First-principles data

ScTaO4 (space group Pc), at 6 GPa by DFT-PBEsol -> computed bandgap 3.2 eV
cubic PtAsCu6 (space group Fm-3m) by PET-OMat-S (machine-learned potential) -> Hill-averaged shear modulus GH 46.43 GPa, modulus of elasticity (Hill average) 126.3 GPa, elastic stiffness constant C11 186.9 GPa, elastic stiffness constant C12 132.5 GPa, elastic stiffness constant C44 66.46 GPa
monoclinic Ru3Rh2 (space group C2/m), +6.75% shear deformation between [001] and [010] by DFT-PBE -> average nearest-neighbor distance ⟨dNN⟩ 2.607 angstrom, shortest Ru–neighbor distance in the first coordination shell 2.585 angstrom, d_max from Ru to its first coordination shell 2.851 angstrom
Zn7SeTe6 (space group R-3m), on the lattice of Cd7SeTe6 by DFT (LDA) (remark: doubtful) -> DOS within ~0.4 eV of EF 0.400 states/eV per atom
zinc-blende GaN (space group F-43m), -2.4% biaxial strain in the (110) plane by PW91 -> volume per atom 12 Å3/atom [experimental value: unstrained GaN (P63mc): volume 11.52 Å³/atom (diffraction)]
rhombohedral InGaN2 (space group R-3m) by LAK -> volume per atom 11 Å3/atom
tetragonal HfGeO4 (space group I-4m2) by DFT-PBEsol -> hole effective mass (harmonic mean over directions) 3.711 m₀, Hill-averaged shear modulus GH 60.30 GPa, modulus of elasticity (Hill average) 163.4 GPa, elastic stiffness constant C11 330.0 GPa, elastic stiffness constant C12 103.3 GPa
trigonal WSSe (space group P-3m1), (0001)-plane biaxial strain: -2% by GFN1-xTB (tight binding) -> hole effective mass (harmonic mean over directions) 0.854 m₀, elastic strain energy 10.17 meV per atom, average in-plane stress (tensile positive) -4.743 GPa